Computed values

formula; symmetry; case; lab value; theory; remark; top zone-centre optical mode [cm⁻¹]
CdZn3Hg2S5Se; Cm, No. 8; -; -; PET-MAD-S 1.6+D3(BJ) (machine-learned potential); without LO-TO splitting; 324
BaCu2O2; I41/amd, No. 141; +3% shear strain between [100] and [001]; -; r2SCAN; without LO-TO splitting; 613
CsKPbF6; P312, No. 149; -; -; r2SCAN; without LO-TO splitting; 499
TiZnGa; P-6m2, No. 187; -; -; r2SCAN; without LO-TO splitting; 263
Gd6TeO12; R-3, No. 148; -; -; HSEsol; without LO-TO splitting; 721
Y2Ir2Cd; Immm, No. 71; -; -; PET-OMat-S (machine-learned potential); without LO-TO splitting; 185
TiPt6Pd; P4/mmm, No. 123; at 5 GPa; -; EAM (force field); without LO-TO splitting; 259
PbSiS4; I-4, No. 82; -; -; PBEsol; without LO-TO splitting; 527
Ir2SnPb3; Pn-3m, No. 224; +3% shear strain between [001] and [110]; -; PBEsol; "doubtful: the k-mesh, or the interpolation on it, may be too coarse; without LO-TO splitting"; 142
Hf3CB2; I4/mmm, No. 139; -; -; SevenNet-l3i5 (machine-learned potential); without LO-TO splitting; 598
Fe3PtB2; Fmm2, No. 42; -; -; PBEsol; without LO-TO splitting; 531
K2MoF5; P4/mmm, No. 123; -; -; PET-OMat-S (machine-learned potential); "not the ground state; without LO-TO splitting"; 587
HfTi2Mo; Immm, No. 71; -; -; MACE-MPA-0 (machine-learned potential); without LO-TO splitting; 232
Ga3AlAs4; R3m; -; -; PET-OMAD-S+D3(BJ) (machine-learned potential); without LO-TO splitting; 373
NiCu3Mg2; P-3m1, No. 164; on the lattice of NiCu3Al2; -; HSE06; without LO-TO splitting; 323
NiAu2Zn; P4/mmm, No. 123; -; -; HSE06; without LO-TO splitting; 197
cesium hexafluoroosmate(V) (CsOsF6); R-3m, No. 166; +3.6% shear strain between [1-100] and [11-20]; -; HSE12s; without LO-TO splitting; 714
HfHgSe2; P3m1, No. 156; -; -; PBEsol; without LO-TO splitting; 224
ordered Ga0.75Al0.25P0.75Sb0.25; Amm2, No. 38; -; -; HSE06; without LO-TO splitting; 398
MgBi2O6; C2/m; -; -; PBEsol; without LO-TO splitting; 672
InSb-IV; Cmcm; -1.2% uniaxial strain along [100]; unstrained InSb (F-43m): highest zone-centre phonon = 179.5 cm⁻¹ (300 K, THz-TDS and far-FTIR reflectivity); PET-OMat-S (machine-learned potential); without LO-TO splitting; 139
ordered HgS0.25Se0.25Te0.5; I-42m, No. 121; -; -; BEEF-vdW; without LO-TO splitting; 202
ordered In0.25Al0.75S; P63mc, No. 186; -; -; PET-MAD-S 1.6+D3(BJ) (machine-learned potential); without LO-TO splitting; 461
ordered Sc0.75Al0.25N; C2/m, No. 12; -; -; PBEsol; without LO-TO splitting; 666
trigonal Se; P3121; -0.75% biaxial strain in the (10-10) plane; unstrained Se (trigonal, P3121): highest zone-centre phonon = 237 cm⁻¹ (A1 Raman); HSE06+D3; without LO-TO splitting; 266
Ge3Si11; R3m; +0.8% uniaxial strain along [1-100]; -; Tersoff (force field); without LO-TO splitting; 520
CN; Pnnm; -3% biaxial strain in the (010) plane; unstrained CN (Pbca): highest zone-centre phonon = 2340 cm⁻¹ (20 K, Raman spectroscopy); r2SCAN; without LO-TO splitting; 1442
ordered MgSn0.5Ge0.5Se3; R3, No. 146; -; -; PBEsol; without LO-TO splitting; 257
Cs2ThBr5I; I4mm, No. 107; +1.6% uniaxial strain along [100]; -; PET-MAD-S 1.6 (machine-learned potential); without LO-TO splitting; 179
potassium hexaiodotellurate (K2TeI6); Fm-3m, No. 225; -; -; PET-MAD-S 1.6 (machine-learned potential); without LO-TO splitting; 168
PbTe3; P4/mmm, No. 123; -; -; HSE06; without LO-TO splitting; 129
MgNa2SnSSe3; Cm, No. 8; -; -; PET-OMat-S (machine-learned potential); without LO-TO splitting; 311